Calculated properties

With r²SCAN, we obtain for NbNiB (Cmcm) a shear modulus of 149 GPa and a Young's modulus of 374 GPa. Calculations on TiZnAl2 (#123) with revTPSS yield a volume of 14.9 Å³/atom. Calculations on RbSc2Hf4TiN8 (R-3m) with r²SCAN yield a shear modulus of 126 GPa and a Young's modulus of 312 GPa. Calculations on SrCa2GeS4 (Pm) with r²SCAN yield an energy of formation of -1.90 eV/atom. Calculations on Ca4Ga4Al2O12(O2) (Cm) with r²SCAN yield a hole self-trapping energy of 1.56 eV and a depth of the self-trapped hole's level of 3.11 eV. With r²SCAN, we obtain for a (001)-oriented surface of Ni4Cd2Ga3 (#139) (NM calculation) a work function of 3.99 eV. Calculations on Hf2ZrN2 (#166) with r²SCAN yield an energy of formation of -1.61 eV/atom. Calculations on Cr2Ti2O7 (#2) with r2SCAN+U yield a largest atomic moment of 2.39 μB, a magnetisation of 0.00 T and a lead of parallel spins over the best other order of -14 meV per magnetic atom. Calculations on SrPtO3 (Pnma) with HSE06 yield a theoretical least direct gap of 3.75 eV. Calculations on UCoGeH2 (#194) with PBEsol yield a volume of 10.8 Å³/atom. With r²SCAN, we obtain for RbCu2Al3O6 (P21/m) (no spin) an energy of formation of -2.36 eV/atom. With r²SCAN, we obtain for LiSc3O4 (I4/mmm) an energy of formation of -3.20 eV/atom. With HSE06, we obtain for AgInW2O8 (P2/c) a theoretical band gap of 3.85 eV. In the lab, AgInW2O8 (P2/c) shows a band gap of 3.12 eV (nanostructure, UV-vis diffuse reflectance). With the study of a defect (r2SCAN, against HSE06's band edges), we obtain for an oxygen vacancy (V_O) in Ti2SnO6 (#136) a mid-gap formation energy of an O vacancy at the oxygen-poor limit of -0.32 eV. Calculations on the (11-20) surface of CoAl3O6 (R3) (no spin) with r²SCAN (remark: may be polar) yield a surface energy of 2.35 J/m2. With r²SCAN, we obtain for Pd12P11S13 (#1) a net moment of 0.00 μB/atom. Calculations on Gd2IrO6 (#150) with r²SCAN yield a volume of 13.9 Å³/atom. Calculations on MgGa2GeP4 (#31) with r²SCAN yield a bulk modulus of 79 GPa. Calculations on TaNi2TeSe (#62) with r2SCAN+rVV10 yield a volume of 18.5 Å³/atom. With r²SCAN, we obtain for NaBaB5O9 (#14) a density of 3.18 g/cm³, an energy above competing phases of -11 meV/atom and a cohesive energy of 6.45 eV/atom. Experiment gives it a density of 3.232 g/cm³ (calculated from X-ray cell, X-ray diffraction). Calculations on ordered In0.75Al0.25As (#121) with HSE06 yield a volume of 26.9 Å³/atom. With r²SCAN, we obtain for barium ruthenium trioxide (BaRuO3) (#166) an energy of formation of -2.03 eV/atom. Calculations on In3AsP2 (#9) with r2SCAN+rVV10 yield an energy of formation of -0.35 eV/atom. Calculations on tetragonal Ba2YCu3O6 (#123) with r²SCAN yield a volume of 14.0 Å³/atom. In experiments on Ba2YCu3O6 (P4/mmm), the volume is 14.75 Å³/atom (diffraction). With r²SCAN, we obtain for ordered Hg0.5Cd0.5In3Ge3SbO14 (#166) a density of 7.30 g/cm³, an energy above competing phases of 26 meV/atom and a cohesive energy of 4.51 eV/atom. Calculations on a (0001)-oriented surface of CsPtGa2 (#166) with r²SCAN yield a surface energy of 0.35 J/m2. Calculations on a (001)-oriented surface of LiMgNi2Al3 (#107) (NM calculation) with r²SCAN yield a surface energy of 0.59 J/m2. Calculations on Zn2SiS4 (I-42m) with HSE06 yield a theoretical band gap of 4.11 eV. Calculations on a neutral oxygen vacancy (V_O) in NaFe2(AsO4)(SO4)2 (#2) with r2SCAN+rVV10 yield a change of the net moment by a vacancy of 0.00 μB. Calculations on the (100) surface of Sr4Nb5O15 (C2/m) with r²SCAN yield a work function of 2.90 eV. With r²SCAN, we obtain for GdHf6TaO16 (#1) an energy of formation of -3.69 eV/atom. With r²SCAN, we obtain for a (041)-oriented surface of SmCo2RuB2 (#65) a surface energy of 2.18 J/m2.